Calculated properties

| Compound | Space group | Case | Theory | Remark | Ionization energy [eV] | experimental value |
|---|---|---|---|---|---|---|
| PbSnI6 | R3 | two-dimensional structure, 2-layer stack | DFT-LDA | - | 6.32 | - |
| InGaAlSb3 | Imm2 | (100) surface, 8.9 Å film | GGA-PBEsol | - | 4.63 | - |
| ordered Sb2Se1.5Te1.5(010) surface | C2/m | 8.3 Å thick layer | r2SCAN meta-GGA | - | 5.05 | - |
| wurtzite CuCl | P63mc | (11-20) surface, 7.5 Å film | rVV10 | - | 5.43 | - |
| ordered InTe0.5Se0.5 | Cm | two-dimensional structure, 2-layer stack | PBE+D3(BJ) | doubtful | 5.19 | - |
| 2H-SiC(10-10) surface | P6_3mc | 13.3-Å-thick slab passivated with hydrogen | HSE06 hybrid DFT | - | 5.53 | - |
| ordered Mg0.5Zn0.5Te(100) surface | Pmn2_1 | 8.9 Å thick layer | HSE06 hybrid DFT | - | 6.16 | - |
| rutile TiO2 | P42/mnm | (110) surface, 9.7 Å film | GGA-PBEsol | - | 7.45 | ionisation energy 8.2 eV ((110) face) |
| In3PAsSb(010) surface | Cm | 4.4 Å thick layer | GGA-PBEsol | - | 5.08 | - |
| Janus SnSSe | P3m1 | sheet, 4 layers | PBE+D3(BJ) | doubtful | 5.51 | - |
| corundum-type In2S3(0001) surface | - | 8.8 Å thick layer | PBE+D3(BJ) | - | 6.95 | - |
| Tl2O | R-3m | two-dimensional structure, 4-layer stack | rev-vdW-DF2 | - | 4.86 | - |